Simulation summary

Task: estimate the optB88-vdW result for trigonal ScGaSb₂ (space group P3m1, no. 156).
Answer: calculated band gap 0.45 eV

Task: estimate the GGA-PBE result for trigonal Ge₂As₂Te₅ (space group P3̄m1, no. 164) ((0001) plane strained biaxially by +0.8%).
Answer: calculated band gap 0.21 eV

Q: What does GGA-PBEsol give for zinc-blende GaN (space group F-43m)?
A: The calculated band gap is 1.50 eV.
Experimentally, GaN (F-43m) has a band gap of 3.24 eV (zincblende, 300 K, direct).

Q: What does B3LYP give for rhombohedral MoSeTe (space group R3m, no. 160) (+4.5% shear deformation between [11̄00] and [112̄0])?
A: The calculated band gap is 1.44 eV.

Q: What does GGA-PBE give for monoclinic Nb₂ZrN₃ (space group P2/m, no. 10) (lattice parameters set to Hf₂ZrN₃ values)?
A: The calculated band gap is 0.00 eV.

Task: estimate the optB88-vdW result for cubic Ni₃Zn (space group Pm3̄m, no. 221) (lattice parameters set to Ni₃Si values).
Answer: calculated band gap 0.00 eV

Q: What does HSE06@PBE give for a 2D form of WS₂ (uniaxial strain of +3.2% in the sheet plane, transverse to the shortest primitive vector)?
A: The calculated band gap is 2.07 eV.

Q: What does GGA-PBEsol give for a sheet of PtSSe?
A: The calculated band gap is 1.49 eV.

Task: estimate the LDA result for hexagonal Cs₂Cd₃N₂Se (space group P6/mmm, no. 191) (lattice parameters set to Cs₂Zn₃N₂Se values).
Answer: calculated band gap 1.07 eV

Task: estimate the r²SCAN result for Heusler LiIrGa₂ ((001) plane strained biaxially by +3%).
Answer: calculated band gap 0.00 eV
As measured, unstrained LiIrGa2 (Fm-3m) has a band gap of 0 eV (a metal, no gap).

Q: What does GGA-PBE give for a 2D form of GeSe (lattice parameters set to SnSe values)?
A: The calculated band gap is 1.47 eV.

Q: What does GGA-PBE give for orthorhombic Ti₃VO₈ (space group Immm, no. 71)?
A: The calculated band gap is 0.00 eV.

Q: What does HSE06@PBE give for hexagonal Ga₂Se₃ (space group P6₁22, no. 178) (under 1.5 GPa)?
A: The calculated band gap is 2.17 eV.
Experiment gives Ga2Se3 (phase not stated) at ambient pressure a band gap of 2.0 eV.

Task: estimate the GGA-PBE result for Li2CoCl4 (space group Cmmm) (-4.5% biaxial strain in the (001) plane).
Answer: calculated band gap 0.41 eV

Q: What does WC give for cubic AgCu₂Al (space group F4̄3m, no. 216)?
A: The calculated band gap is 0.00 eV.

Task: estimate the revTPSS result for tetragonal YRh₂Si₂ (space group I4/mmm, no. 139).
Answer: calculated band gap 0.00 eV

Task: estimate the LDA result for rhombohedral Hf₂CoNiSi₂ (space group R3m, no. 160) ([0001] axis strained uniaxially by +1%).
Answer: calculated band gap 0.00 eV

Q: What does r²SCAN give for rhombohedral Pd₄Al₃Sn (space group R3, no. 146) (lattice parameters set to Pd₄Al₃Ge values)?
A: The calculated band gap is 0.00 eV.

Q: What does GFN1-xTB (tight binding) give for a sheet of TiSSe?
A: The calculated band gap is 0.48 eV.

Q: What does HSE06@PBE give for Ge3Si3N8 (space group Pm) (-1.5% uniaxial strain along [100])?
A: The calculated band gap is 4.57 eV.

Q: What does LDA (VWN) give for hexagonal InTe (space group P6̄m2, no. 187) ((0001) plane strained biaxially by +1.5%)?
A: The calculated band gap is 0.00 eV.
Measurements on unstrained InTe (I4/mcm) find a band gap of 0.22 eV (polycrystal, optical absorption).

Q: What does GGA-PBE give for tetragonal TiO₂ (space group P4₂/mnm, no. 136) (lattice parameters set to HfO₂ values)?
A: The calculated band gap is 1.53 eV.
As measured, unstrained TiO2 (anatase, I41/amd) has a band gap of 3.3 eV (approximate value).

Q: What does r²SCAN give for Al3P2As (space group Imm2) (-2.25% uniaxial strain along [001], other dimensions held)?
A: The calculated band gap is 1.69 eV.

Q: What does LDA give for PtCo2Ni (space group P3m1)?
A: The calculated band gap is 0.00 eV.